We ran GGA-PBEsol on 3C-carborundum(110) (H-terminated 4.6 Å slab) and found that its electron affinity is 2.5 eV. We ran LDA on Cs2PtC2(11-20) [P-3m1] (slab thickness = 11.5 Å) and found that its electron affinity is 1.4 eV. When ordered Ga0.5Al0.5Sb(010) [Pmc21] (slab thickness = 22.7 Å) is calculated with HSE06@PBE, the electron affinity is 3.8 eV. We ran HSE06@PBE on alpha-lithium aluminium oxide(11-20) (slab thickness = 7.1 Å) and found that its electron affinity is 2.1 eV. We ran GGA-PBEsol on the (010) facet of ZnGeN2 (zinc germanium dinitride) [P21/c] (slab thickness = 6.4 Å) and found that its electron affinity is 4.3 eV. We ran SCAN on the (001) surface of alpha-cristobalite SiO2 [P41212] (5.3 Å film) and found that its electron affinity is 4.7 eV. Experiment gives SiO2 (amorphous) an electron affinity of 0.9 eV (298 K). When the (001) surface of high-temperature clinoenstatite (MgSiO3) [C2/c] (7.4 Å film) is calculated with GGA-PBEsol, the electron affinity is 2.9 eV. When NaCl-type baria(001) (slab thickness = 8.4 Å) is calculated with RPBE, the electron affinity is 1.2 eV. In experiments on BaO (Fm-3m), the electron affinity is 0.57 eV (powder, quoted from Tsou and Hensley).